r²SCAN gives hexagonal Ni2AsBr (No. 187) (at 10 GPa) a density of states within about 0.2 eV of the Fermi energy of 0.531 states/eV per atom and a mean carrier speed at the Fermi energy of 4.261 10⁵ m/s.
HSE06 gives MgGeSn2O6 (R3) a calculated band gap of 2.96 eV.
r²SCAN gives orthorhombic SrCaSn2O6 (No. 44) an electron effective mass m* of 0.36 m₀.
GFN1-xTB (tight binding) predicts that cubic SnSi3C4 (No. 215) (remark: without LO-TO splitting) has a highest optical phonon frequency at Γ of 727 cm-1.
LDA predicts that orthorhombic VSi (No. 65) has a density of states within about 0.2 eV of the Fermi energy of 0.714 states/eV per atom and a mean carrier speed at the Fermi energy of 4.288 10⁵ m/s.
PBEsol gives rhombohedral ScAl2GaO6 (No. 146) an atomic volume of 9.5 Å³/atom.
CHGNet 0.3.0 (machine-learned potential) predicts that rhombohedral Ga2Al2Sb3As (No. 160) (+0.5% biaxial strain in the (11-20) plane) has an atomic volume of 28.0 Å³/atom.
WC gives a sheet of CdI2 (+1.5% biaxial strain in its plane) (remark: without LO-TO splitting) a highest optical phonon frequency at Γ of 150 cm-1.
GFN1-xTB (tight binding) predicts that monoclinic GeSi11 (No. 8) (+2.4% biaxial strain in the (001) plane) has a calculated band gap of 0.31 eV.
GW (G0W0 from PBE) gives trigonal Cd2SeTe (No. 156) a calculated min. direct gap of 0.762 eV.
WC predicts that LuRu3B2 (P6/mmm) has a calculated band gap of 0.00 eV. When LuRu3B2 (P6/mmm) is measured, the band gap is 0 eV (a metal, no gap).
PBEsol gives orthorhombic YScAl2O6 (No. 44) an enthalpy of formation of -3.38 eV atom⁻¹.
PET-OMat-S (machine-learned potential) predicts that RhNiCuAl3 (P4mm) has a lowest zone-center optical phonon frequency (negative if imaginary) of 113.7 cm-1.
HSE06@PBE gives trigonal Ga3P2As (No. 156) (+1.8% shear strain between [1-100] and [0001]) a calculated band gap of 1.96 eV.
PBEsol gives GeSi2C3 (P63mc) a C33 of 521.1 GPa, a C44 of 147.2 GPa, a Poisson's ratio νH in the Hill approximation of 0.175, a calculated Vickers hardness (empirical relation) of 26.28 GPa, a longitudinal wave velocity of the polycrystalline aggregate of 10.25 km s⁻¹ and a polycrystalline shear wave velocity of 6.434 km s⁻¹.
PBE predicts that monoclinic Al2AsSb (No. 8) has a harmonic average of the effective mass of holes over crystal directions of 0.216 m₀.
MS2 gives Fe3Co2Ni7 (Pmm2) a density of states within about 0.4 eV of the Fermi energy of 0.514 states/eV per atom, a spin polarisation near the Fermi level of -39.02 % and a largest local magnetic moment (spin contribution) of 3.002 μB.
PBEsol gives a sheet of WMoO6 (+1% biaxial strain in its plane) a calculated min. direct gap of 2.275 eV.
PBE predicts that ZrTiNbN3 (P3m1) has an enthalpy of formation of -1.44 eV atom⁻¹.
SCAN gives TiTa (Pm-3m) (remark: doubtful: it includes the strain energy of another functional's geometry) an enthalpy of formation of 0.12 eV atom⁻¹.
PBEsol gives tetragonal SrCaTi2O6 (No. 121) (+4.5% shear strain between [100] and [001]) an energy difference ΔE with respect to the unstrained lattice of 5.870 meV per atom and a shear stress σs of 4.569 GPa.
PBE predicts that rhombohedral Li2AgGe (No. 166) (at 1.5 GPa) has an atomic volume of 15.2 Å³/atom. When Li2AgGe (R-3m) at ambient pressure is measured, the volume is 15.20 Å³/atom (150 K, diffraction).
PBEsol predicts that monoclinic Ni5S8 (No. 12) (-1% biaxial strain in the (001) plane) has a density of states within about 0.4 eV of the Fermi energy of 0.574 states/eV per atom.
r²SCAN gives hexagonal TaSi (No. 194) (at 4.5 GPa) (remark: doubtful) a mean carrier speed at the Fermi energy of 4.158 10⁵ m/s.
PBE predicts that c-BAs has an atomic volume of 14.0 Å³/atom. Experimentally, it has a volume of 13.63 Å³/atom (diffraction).
PBE gives orthorhombic La11Co4In9 (No. 65) an atomic volume of 27.2 Å³/atom.
PBE gives monoclinic SnSiO4 (No. 5) an enthalpy of formation of -1.90 eV atom⁻¹.
PET-OMAD-S+D3(BJ) (machine-learned potential) predicts that trigonal GaB3N3P (No. 156) (remark: without LO-TO splitting) has a highest optical phonon frequency at Γ of 1019 cm-1.
r2SCAN+D3(BJ) gives trigonal In2GaSbAs2 (No. 156) (+1.6% uniaxial strain along [0001]) a calculated band gap of 0.00 eV.
PBEsol predicts that monoclinic GeSi3O8 (No. 10) (-2.4% uniaxial strain along [100]) has an atomic volume of 8.2 Å³/atom.
PBEsol gives layered LiNiO2 (No. 166) an atomic volume of 8.2 Å³/atom.
r2SCAN+D3(BJ)-ATM gives tetragonal La2TiGaO6 (No. 123) (at 5 GPa) a net magnetic moment μ of 0.08 μ_B/atom.